Calculated properties

monoclinic ordered GeS0.25Se0.25Te0.5 (space group Pm) was studied in r2SCAN+rVV10, where its average volume per atom equals 25.5 Å³/atom.
Within HSE06, rhombohedral ordered In0.75Ga0.25P0.5Sb0.5 (space group R3m) (+2.4% biaxial strain in the (0001) plane) is found to have an average volume per atom of 29.7 Å³/atom.
Within r2SCAN, cubic HgNi (space group Pm-3m) (-1.5% biaxial strain in the (001) plane) is found to have an average volume per atom of 15.0 Å³/atom. As measured, unstrained HgNi (P4/mmm) has a volume of 13.99 Å³/atom (diffraction).
cubic AlPb3 (space group Pm-3m) was studied in EAM (force field), where its average volume per atom equals 27.4 Å³/atom.
Within PET-OMAD-S (machine-learned potential), Ga4PAs2Sb (space group P-42m) is found to have an average volume per atom of 23.4 Å³/atom.
triclinic C4F12P2 (space group P-1) (at 0.5 GPa) was studied in HSE06+D3(BJ), where its average volume per atom equals 13.5 Å³/atom.
AgCuGa2O4 (space group P-6m2) (at 4.5 GPa) was studied in HSE06, where its average volume per atom equals 11.2 Å³/atom.
Within vdW-DF3-opt1, hexagonal ScAgSi (space group P-6m2) is found to have an average volume per atom of 17.1 Å³/atom.